Simulation summary

Compound; Symmetry; System; Functional; Result; lab value
(010)-oriented Mo4Ta surface; Fmmm; 6.7-Å-thick slab; DFT (LDA); calculated band gap 0.00 eV; -
Hf2Zr2TiN5; R3m; neutral H interstitial, 40-atom cell, from the pure elements; DFT-r2SCAN; defect formation enthalpy ΔHf 1.41 eV; -
(11-20)-oriented AlGaNAs surface; P3m1; 5.3-Å-thick slab; DFT (LDA); calculated band gap 0.80 eV; -
Ge2BiSbTe5; Cm; -; DFT-PBE; "unit cell dimension a 13.77 Å; b-axis length 6.168 Å; cell length c 9.716 Å; calculated density 6.218 g/cm³; mean nearest-neighbour (NN) spacing 2.872 Å; angle between the a and c axes of the conventional cell 133.9 degrees"; -
GaInCu2O4; P-3m1; Sn-for-Ga substitution, 1 out of 4; PET-OMAD-S+D3(BJ) (machine-learned potential); substitution energy E_sub 1.14 eV; -
orthorhombic NiGe; Pnma; -; BLYP; electronic density of states near the Fermi level (within about 0.2 eV) 0.301 states/eV per atom; -
W2Mo; Fmmm; (010) surface, 9.0 Å film; DFT-PBE; electronic density of states near the Fermi level (within about 0.2 eV) 0.862 states/eV per atom; -
diamond cubic Si; -; -; SevenNet-l3i5 (machine-learned potential); V/N 20.4 Å³/atom; volume 20.02 Å³/atom (298 K, diffraction)
(010)-oriented FeB-type TiSi surface; -; 9.1-Å-thick slab; DFT-PBEsol; "mean nearest-neighbour (NN) spacing 2.441 Å; geometric slab thickness excluding atomic radii 7.437 Å; shortest interatomic distance 2.367 Å"; -
Sn2HfSe6; -; 2D form; DFT-PBEsol; ΔEf -0.62 eV per atom; -
Zr3HfCN3; R3m; neutral N vacancy (site 1 of 3), relative to the pure elements, supercell of 32 atoms; DFT-PBEsol; defect formation enthalpy ΔHf 3.24 eV; -
Sb2SeTe2; R3m; 2D form, 3 layers thick; r2SCAN+D4; calculated minimum direct band gap 0.271 eV; bulk Sb2SeTe2 (R-3m): band gap 0.34 eV (296 K, optical transmission)
(111)-oriented Ti surface; Fm-3m; 9.5-Å-thick slab; DFT-PBE; electronic density of states near the Fermi level (within about 0.2 eV) 2.014 states/eV per atom; -
(11-20)-oriented Al2Ga3As3Sb2 surface; R3m; 4.1-Å-thick slab; PBE+D3(BJ); conduction band minimum below the vacuum level 3.49 eV; -
(110)-oriented B3 MgO surface; -; 4.9-Å-thick slab; DFT-PBE; E_vac − E_VBM 5.19 eV; MgO (Fm-3m): ionisation energy 6.7 eV (MIES)
(100)-oriented PbAu2Ca2 surface; P4/mbm; 3.9-Å-thick slab; DFT-PBE; calculated band gap 0.00 eV; -